Calculated properties

rhombohedral AlInO6Zn3 (R3m)
functional: GW (G₀W₀@r2SCAN)
theoretical min. direct gap: 3.83 eV
theoretical Eg (with SOC): 3.82 eV
theoretical spin-orbit-corrected direct band-gap energy: 3.82 eV

cubic EuF6Pu (Fm-3m)
functional: HSE
theoretical min. direct gap: 0.18 eV

monoclinic Ba2IrO6Pt (C2/m)
functional: HSE
theoretical min. direct gap: 1.11 eV

rhombohedral Ir3O12Ra4Y (R-3m)
functional: HSE
theoretical min. direct gap: 1.03 eV

chalcopyrite CuGaSe2 (I-42d), on the r2SCAN structure
functional: G₀W₀@r2SCAN, plus r2SCAN's shift by spin-orbit coupling
theoretical min. direct gap: 1.31 eV
expt.: band gap = 1.68 eV (chalcopyrite, 300 K)

monoclinic Br2CoF2Tl2 (C2/m)
functional: HSE
theoretical min. direct gap: 4.02 eV
theoretical Eg (with SOC): 3.87 eV

SrCuNpS3 (Cmcm)
functional: r²SCAN
theoretical min. direct gap: 0.42 eV

monoclinic Ag2GeHgS3Se (Cm)
functional: GW (G₀W₀@r2SCAN)
theoretical min. direct gap: 1.13 eV
theoretical Eg (with SOC): 1.12 eV
theoretical spin-orbit-corrected direct band-gap energy: 1.12 eV

chalcopyrite AgInS2 (I-42d), on the r2SCAN structure
functional: G₀W₀@PBE
theoretical min. direct gap: 1.44 eV
expt.: band gap = 1.9 eV (chalcopyrite)

monoclinic Ag2HgSe2SnTe2 (C2)
functional: GW (G₀W₀@HSE06)
theoretical min. direct gap: 0.64 eV

monoclinic ordered Ba0.6Sr0.4TiO3 (C2/m), based on the r2SCAN crystal structure
functional: G₀W₀@PBE
theoretical min. direct gap: 3.42 eV
expt.: Ba0.6Sr0.4TiO3 (alloy, Pm-3m): smallest direct gap = 3.55 eV (film, optical transmission)

macedonite (lead titanium oxide), based on the r2SCAN crystal structure
functional: G₀W₀@PBE
theoretical min. direct gap: 4.12 eV

orthorhombic CuKS4Tb2 (Cmcm)
functional: GW (G₀W₀@r2SCAN)
remark: 4f levels left out
theoretical min. direct gap: 2.39 eV

monoclinic AgGaSe4Zn2 (Pm)
functional: GW (G₀W₀@HSE06)
theoretical min. direct gap: 1.13 eV

monoclinic Ag2I4MoO14 (C2/c), based on the r2SCAN crystal structure
functional: G₀W₀@r2SCAN
theoretical min. direct gap: 4.13 eV

Ag2GeTeS2 (Imm2)
functional: GW (G₀W₀@r2SCAN)
theoretical min. direct gap: 1.15 eV
theoretical Eg (with SOC): 1.17 eV
theoretical spin-orbit-corrected direct band-gap energy: 1.17 eV

LaCuTeS (P21/c)
functional: GW (G₀W₀@r2SCAN)
theoretical min. direct gap: 1.22 eV
theoretical Eg (with SOC): 1.07 eV
theoretical spin-orbit-corrected direct band-gap energy: 1.07 eV

monoclinic F2Mn3O4 (P2_1/c)
functional: HSE
theoretical min. direct gap: 1.29 eV

Rb2PdC2 (P-3m1)
functional: GW (G₀W₀@r2SCAN)
theoretical min. direct gap: 2.88 eV
theoretical Eg (with SOC): 2.80 eV
theoretical spin-orbit-corrected direct band-gap energy: 2.80 eV
expt.: smallest direct gap = 2.77 eV (powder, diffuse reflectance), optical gap = 2.77 eV (at the absorption edge's inflection point, at an unstated temperature, by diffuse reflectance, on a powder)

monoclinic CoMgMn3O8 (Cm)
functional: r2SCAN+U
theoretical min. direct gap: 1.15 eV

tetragonal barium copper sulfide fluoride (P4/nmm), based on the r2SCAN crystal structure
functional: G₀W₀@PBE
theoretical min. direct gap: 3.05 eV
expt.: band gap = 3.2 eV (optical measurement)

monoclinic copper diphosphide (P2_1/c), based on the r2SCAN crystal structure
functional: G₀W₀@r2SCAN, plus r2SCAN's shift by spin-orbit coupling
theoretical min. direct gap: 1.46 eV

karrooite (magnesium dititanate), based on the r2SCAN crystal structure
functional: evGW0
theoretical min. direct gap: 5.26 eV
expt.: band gap = 3.6 eV (298 K)

orthorhombic Ca2NbO4 (Pbam)
functional: HSE
theoretical min. direct gap: 1.89 eV
theoretical Eg (with SOC): 1.87 eV

AgCuIn2Se4 (I-4)
functional: GW (G₀W₀@HSE06)
theoretical min. direct gap: 1.11 eV
theoretical Eg (with SOC): 1.08 eV
theoretical spin-orbit-corrected direct band-gap energy: 1.08 eV
expt.: AgCuIn2Se4 (alloy, I-42d): band gap = 1.14 eV (film, optical absorption)

orthorhombic Cu2HgS2Se2Sn (Fmm2)
functional: GW (G₀W₀@HSE06)
theoretical min. direct gap: 0.71 eV

monoclinic calcium metavanadate (C2/m), based on the r2SCAN crystal structure
functional: G₀W₀@HSE06
theoretical min. direct gap: 5.43 eV

Cs2SnI6 (Fm-3m)
functional: MS2
theoretical min. direct gap: 0.67 eV

skutterudite CeFe4P12, based on the r2SCAN crystal structure
functional: G₀W₀@r2SCAN
theoretical min. direct gap: 0.72 eV
expt.: band gap = 0.13 eV (filled skutterudite, single crystal, fit to activated behaviour)

cubic silver metaantimonate (Fd-3m), based on the r2SCAN crystal structure
functional: evGW0
theoretical min. direct gap: 3.09 eV
expt.: band gap = 2.3 eV (powder, spectroscopic ellipsometry)

monoclinic FeKS3V (P2_1/m)
functional: HSE
theoretical min. direct gap: 1.71 eV

Cs2AgVS4 (Fddd), on the r2SCAN+rVV10 structure
functional: an optimally tuned hybrid with spin-orbit coupling
theoretical min. direct gap: 3.45 eV